First-principles data

KGdTe$_4$ [P4/nbm] by LDA+U -> maximum site-projected spin moment 7.106 Bohr magnetons
MoBr$_4$ [C2/m], under uniaxial strain of +1.6% in the [001] direction, other dimensions fixed by rVV10 -> maximum site-projected spin moment 0.759 Bohr magnetons, strain-induced change in total energy 0.616 meV/atom, tension-positive uniaxial stress 0.423 GPa
AgKMnTe2 [I-4m2] by GAM -> maximum site-projected spin moment 4.209 Bohr magnetons
SrCrF$_4$ [I4/mcm], ferromagnetic order by HSE06 -> maximum site-projected spin moment 3.716 Bohr magnetons
C14H16Cu2N8S4 [P-1], at 0.5 GPa by MN15 -> maximum site-projected spin moment 0.498 Bohr magnetons
GeTiSe$_3$ [R$\bar{3}$], P = 4.5 GPa by HSE06+D3(BJ) (remark: doubtful: a missing or small moment may come from starting with too little spin, or none) -> maximum site-projected spin moment 0.002 Bohr magnetons
Cu$_2$MnGa [Fm$\bar{3}$m], parallel magnetic moments by PBEsol -> maximum site-projected spin moment 3.266 Bohr magnetons, DOS within ~0.4 eV of E$_F$ 0.366 states/eV per atom, spin polarisation in the vicinity of the Fermi level -6.77 %
V$_4$Cd$_5$O$_{12}$ [C2/c] by r2SCAN -> maximum site-projected spin moment 1.592 Bohr magnetons
NiOF$_3$ [C2/m], -1.6% uniaxial deformation along [010] by r2SCAN -> maximum site-projected spin moment 2.045 Bohr magnetons
CoCu$_3$ [Pm$\bar{3}$m], tetrahedral spin order by HSE06 -> maximum site-projected spin moment 1.942 Bohr magnetons
Pb$_2$FeTaO$_6$ [P4/mmm] by HSE06 (remark: not the ground state) -> maximum site-projected spin moment 4.257 Bohr magnetons [observed: Pb2FeTaO6 (alloy, R3m): ordered moment 3.08 μB (for Fe, 10 K, neutron powder diffraction)]
VW$_3$O$_8$ [Immm], under uniaxial strain of -3.6% in the [001] direction, other dimensions fixed by HSE06 -> maximum site-projected spin moment 1.786 Bohr magnetons
CsK$_2$RhO$_2$ [I4/mmm], ε$_{biax}$ = +3% in the (001) plane by HSE06 -> maximum site-projected spin moment 1.467 Bohr magnetons, strain-induced change in total energy 5.089 meV/atom, mean in-plane stress (negative in compression) 1.214 GPa
Ba2MnZnO2SeS [P3m1], on the lattice of Sr2MnZnO2SeS by PBEsol -> maximum site-projected spin moment 4.137 Bohr magnetons
Cs$_2$ReF$_6$ [P$\bar{3}$m1], ε$_{biax}$ = +1.5% in the (0001) plane by mBJ -> maximum site-projected spin moment 2.705 Bohr magnetons
CoCl2 [P-3m1] by HSE06 -> maximum site-projected spin moment 2.676 Bohr magnetons [observed: CoCl2 (rhombohedral, R-3m): ordered moment 3.1 μB (for Co, neutron diffraction)]